Simulation summary

We ran r2SCAN+D3(BJ) on Zn2GeSiN4 in Pc and found that its m_h* (harmonic average over directions) is 1.059 m_0.
We ran DFT-r2SCAN on Al3PAs2 in I-4m2 and found that its average volume per atom is 22.1 Å^3/atom.
When ZnCdGe4O10 in Amm2 ((001) biaxial strain, ε_∥ = -2.4%, ε_⊥ = 0) is calculated with DFT-PBEsol (remark: doubtful), the m_h* (harmonic average over directions) is 1.244 m_0.
When AlInMgO4 in R3m is calculated with DFT-r2SCAN, the average volume per atom is 11.1 Å^3/atom.
When B3 zinc oxide is calculated with PET-OMat-S+D3(BJ) (machine-learned potential), the Voigt–Reuss–Hill shear modulus is 38.89 GPa, the Hill-averaged Young's modulus is 106.5 GPa, the c11 is 161.4 GPa, the c12 is 122.0 GPa and the c44 is 61.15 GPa. Measurements on ZnO (P63mc) find a shear modulus of 45.6 GPa (ceramic, pore-free) and a Young's modulus of 123.6 GPa (single crystal, 298 K).
We ran Stillinger-Weber (force field) on Zn3Hg3S5Se in P3m1 (biaxially strained by +2% in the (0001) plane) and found that its energy difference ΔE with respect to the unstrained lattice is 6.912 meV atom⁻¹ and its average in-plane normal stress (+ tensile, − compressive) is 2.425 GPa.
When HfTiSi2 in Pmn21 (+2% uniaxial strain along [100]) is calculated with SevenNet-0 (machine-learned potential), the average volume per atom is 16.1 Å^3/atom.
When AlGaInSb3 in P3m1 is calculated with DFT-PBE, the E_form is -0.13 eV/atom.
When Al5GaZr6 in C2/m is calculated with DFT-PBEsol, the average of the 12 shortest interatomic distances from the Zr site is 2.978 angstrom.
When half-Heusler RuNbSb is calculated with DFT-PBE, the density is 8.846 g cm⁻³, the mean NN distance is 2.680 angstrom, the cell length a is 6.189 angstrom and the average of the 8 shortest interatomic distances from the Ru site is 2.680 angstrom. Experiment gives RuNbSb (F-43m) a = 6.137 Å (experimental value quoted from Evers et al.).
We ran DFT-PBEsol on GaAl2As3 in P3m1 (+2% biaxial strain in the (11-20) plane) and found that its energy difference ΔE with respect to the unstrained lattice is 8.265 meV atom⁻¹ and its average in-plane normal stress (+ tensile, − compressive) is 2.861 GPa.
We ran DFT (LDA) on AlGaIn2O6 in Cm ((001) biaxial strain, ε_∥ = +3%, ε_⊥ = 0) (remark: doubtful) and found that its m_h* (harmonic average over directions) is 1.892 m_0.
We ran PET-OMat-S (machine-learned potential) on TaN in I41md (-1.5% biaxial strain in the (110) plane) and found that its average volume per atom is 10.7 Å^3/atom. In the lab, unstrained TaN (P6/mmm) shows a volume of 11.31 Å³/atom (diffraction).
We ran PBE+D3(BJ) on VSnSe4 in P-3m1 (-3.6% biaxial strain in the (0001) plane) and found that its cell length a is 3.517 angstrom, its lattice parameter c is 12.10 angstrom, its density is 6.220 g cm⁻³, its mean NN distance is 2.585 angstrom, its minimum first-shell distance around Se is 2.520 angstrom and its longest Se–X distance (X = first-shell neighbor) is 2.650 angstrom.
We ran DFT-PBE on a freestanding sheet of BiSbSe3 and found that its VBM depth below vacuum is 5.73 eV.
We ran GW (G0W0 from PBEsol) on AlGaO3 in R-3 (pressurized to 4.5 GPa) and found that its computed band gap is 6.64 eV. Experimentally, AlGaO3 (alloy, R-3c) has a band gap of 6.45 eV (film, XPS energy-loss onset).
When TaNbW2 in F-43m is calculated with SevenNet-0 (machine-learned potential), the E_form is -0.21 eV/atom.
When TaNbSe5 in Pm is calculated with DFT-PBE, the density is 5.512 g cm⁻³, the mean NN distance is 2.517 angstrom, the cell length a is 5.170 angstrom, the b-axis length is 5.011 angstrom, the lattice parameter c is 8.193 angstrom and the lattice parameter β (conventional cell) is 108.3 °.
We ran DFT-r2SCAN on LiGaMo2O8 in P-1 (-3.6% biaxial strain in the (010) plane, other dimensions held) (remark: doubtful: two programs disagree under PBEsol) and found that its computed band gap is 3.56 eV.
When AlIn3Sc3N7 in Cm is calculated with mBJ, the electron effective mass m* is 0.63 m_0.
We ran DFT-PBEsol on B2NP in P3m1 (-0.5% uniaxial strain along [1-100]) (remark: doubtful: the gap is so narrow that the bands may be crossed or inverted) and found that its computed band gap is 0.02 eV.
We ran DFT-PBE on Mo3TaN4 in R-3m and found that its mean density of states in a window of roughly ±0.2 eV centred on E_F is 0.663 states/eV per atom.
We ran B3LYP on Ga2Al2AsSb3 in R3m (-1.5% uniaxial strain along [0001]) and found that its computed band gap is 1.35 eV.
When MnTaB4 in R3m is calculated with MACE-MPA-0 (machine-learned potential), the K_0 is 271 GPa.
We ran DFT-PBEsol on AlGa2N3 in Cm and found that its density is 5.213 g cm⁻³, its mean NN distance is 1.914 angstrom, its cell length a is 13.73 angstrom, its b-axis length is 3.153 angstrom, its lattice parameter c is 6.304 angstrom and its lattice parameter β (conventional cell) is 103.3 °.
We ran DFT-PBEsol on a freestanding sheet of Ga5InTe6 (in-plane strain: -1.2%, biaxial) and found that its m_h* (harmonic average over directions) is 0.353 m_0, its energy difference ΔE with respect to the unstrained lattice is 2.127 meV atom⁻¹ and its avg. in-plane σ_2D (tension > 0) is -0.668 N/m.
When Hf3NbO8 in P-4m2 (-2% biaxial strain in the (001) plane) is calculated with DFT-r2SCAN (remark: doubtful: it includes the strain energy of another functional's geometry), the energy difference ΔE with respect to the unstrained lattice is 5.215 meV atom⁻¹.
We ran DFT-PBE on NiCu in P-6m2 (pressurized to 5 GPa) (remark: doubtful) and found that its mean density of states in a window of roughly ±0.2 eV centred on E_F is 0.844 states/eV per atom, its spin polarisation in the vicinity of the Fermi level is -17.32 % and its maximum local spin moment is 0.143 μB.
When cadmium sulphide in P6_3mc is calculated with DFT-PBE, the m_h* (harmonic average over directions) is 0.309 m_0. Measurements on CdS (wurtzite, zincblende) find a hole mass of 0.8 m_e (300 K).
When Nb2W3C2N3 in P-6m2 is calculated with MACE-MPA-0 (machine-learned potential), the lowest zone-center optical phonon frequency (negative if imaginary) is 53.51 1/cm.
We ran PBEsol+D3(BJ) on zinc-blende GaP in F-43m (+1.5% shear strain between [110] and [001]) (remark: without LO-TO splitting) and found that its maximum zone-center phonon frequency (no LO-TO splitting) is 378 1/cm. In the lab, unstrained GaP (zinc blende, F-43m) shows a highest zone-centre phonon of 367 cm⁻¹ (Raman spectroscopy).
We ran DFT-PBEsol on BaB2ZrO6 in R-3 (-2% biaxial strain in the (0001) plane) and found that its average volume per atom is 12.9 Å^3/atom. Experimentally, unstrained BaB2ZrO6 (R3c) has a volume of 13.07 Å³/atom (diffraction).